Computed values

ordered In0.75Ga0.25P (space group P-43m), -3% uniaxial strain along [111] by PET-MAD-S 1.6 (machine-learned potential) -> cell volume per atom 23.8 Å³ per atom
GeSnO2 (space group P4mm) by GGA-PBE -> cell volume per atom 16.7 Å³ per atom
In3AsSb2 (space group Imm2) by PBE+D3(BJ) -> cell volume per atom 32.4 Å³ per atom
LuTaO4 (space group P21) by MACE-MPA-0 (machine-learned potential) -> cell volume per atom 11.8 Å³ per atom; vs expt.: LuTaO4 (P2/c): volume 11.92 Å³/atom (diffraction)